Pd₄Co₁₂N₃ (I4/mmm, tetragonal)
functional: r2SCAN
enthalpy of formation: 0.00 eV per atom

WFeBa₃N₅ (P2₁, monoclinic)
functional: r2SCAN
enthalpy of formation: -0.92 eV per atom

Sn₂AlMn₁₂Nb₂Ti₇ (P3̄m1, trigonal)
functional: r2SCAN
remark: the magnetic order is undecided
magnetization M: 0.56 μB per atom

w-boron nitride
functional: r2SCAN
shear modulus μ: 404.9 GPa
E-modulus: 903 GPa
lab value: BN (zincblende, F-43m): shear modulus 410 GPa (ceramic, resonance ultrasound spectroscopy with micromechanics correction); BN (α, P63/mmc): Young's modulus 84.83 GPa (ceramic, 298 K, hot-pressed, parallel to pressing direction)

NiBSb₂ (P2/m, monoclinic)
functional: r2SCAN+rVV10
enthalpy of formation: -0.01 eV per atom

Al₃Mn₄Nb₂C₃ (Cmcm, orthorhombic), double counting: fixed, bands: r2scan, kelvin: 600
functional: r2SCAN+DMFT at 600 K with a fixed double counting
proportion of states on the magnetic ions at the poorer edge of the DMFT band gap, defined as 0 if the gap is absent or set by a broad band: 0.00 %

Au₄SrS₃ (P2₁/m, monoclinic)
functional: r2SCAN
theoretical density: 8.54 g/cm³
formation energy with respect to competing phases: 38 meV per atom
crystal binding energy relative to isolated atoms: 3.71 eV per atom
N(EF): 0.01 per eV per atom

VTa₃ (Pm, monoclinic), spin polarisation off
functional: r2SCAN
enthalpy of formation: -0.03 eV per atom

Sc2Hf2Mn6NiAl (P-3m1)
functional: r2SCAN
max. atomic moment: 3.23 μB
net magnetization: 0.00 T
absolute spin polarisation at the Fermi level: 0.00 %
energy of the lowest non-ferromagnetic order relative to the ferromagnetic state: -53 meV per magnetic atom

VGaO₃ (Pna2₁, orthorhombic)
functional: r2SCAN+U
enthalpy of formation: -2.34 eV per atom

Mn4IrTe5 (P63/mmc), double counting: fixed, bands: r2scan, kelvin: 600
functional: r2SCAN+DMFT at 600 K with a fixed double counting, paramagnetic
paramagnetic DMFT band gap: 0.0 eV
maximum persistent local magnetic moment along one axis in the paramagnetic state (DMFT): 4.22 μB
largest single-axis instantaneous local moment from dynamical mean-field theory: 4.28 μB

TiHf₂N₄ (Fd3̄m, cubic)
functional: r2SCAN
calculated minimum direct energy gap: 1.08 eV

SnAs (tin monoarsenide) (I4₁md, tetragonal)
functional: the learned potential PET-MAD, at its own relaxed structure and not DFT's
volume V after geometry optimisation with a machine-learned force field: 24.39 Å3/atom
formation energy ΔEf with structures relaxed and evaluated by a machine-learned interatomic potential: 0.181 eV per atom
MLIP energy above competing phases (MLIP-relaxed structures): 240 meV per atom

SnIn₂NiO₆ (P2₁/c, monoclinic)
functional: r2SCAN+U
volume per atom: 11.4 Å3/atom

MnLiP (0001) (R3̄m, rhombohedral)
functional: r2SCAN
E_vac − E_VBM: 3.12 eV

AuPd₂Fe (P4/mmm, tetragonal)
functional: r2SCAN
theoretical density: 12.85 g/cm³
formation energy with respect to competing phases: 23 meV per atom
crystal binding energy relative to isolated atoms: 4.21 eV per atom
N(EF): 0.32 per eV per atom

ScMoCrMn3 (P63mc), u: 6.0, double counting: fixed, bands: r2scan, kelvin: 600
functional: r2SCAN+DMFT at 600 K with U = 6 eV and a fixed double counting
proportion of states on the magnetic ions at the poorer edge of the DMFT band gap, defined as 0 if the gap is absent or set by a broad band: 0.00 %

Mn₄V₃C₅ (0001) (P3̄m1, trigonal)
functional: r2SCAN
specific surface energy: 1.59 J m-2

Zr₂MgYSrN₅ (R3m, rhombohedral)
functional: r2SCAN
formation energy with respect to competing phases: 60 meV per atom
crystal binding energy relative to isolated atoms: 5.90 eV per atom

Ta3SiBi2 (C2)
functional: r2SCAN+rVV10
volume per atom: 23.2 Å3/atom

Be₂Zn₃O₅ (P2₁/c, monoclinic)
functional: r2SCAN
theoretical density: 4.97 g/cm³
formation energy with respect to competing phases: 62 meV per atom
crystal binding energy relative to isolated atoms: 4.73 eV per atom

Bi₂SrBaOSe₄ (P2₁/m, monoclinic)
functional: r2SCAN
magnetization M: 0.00 μB per atom

WSeF₂ (Pnnm, orthorhombic)
functional: r2SCAN+U+rVV10
calculated minimum direct energy gap: 1.80 eV

Ni₂CuTe₄ (Fd3̄m, cubic)
functional: r2SCAN
enthalpy of formation: -0.19 eV per atom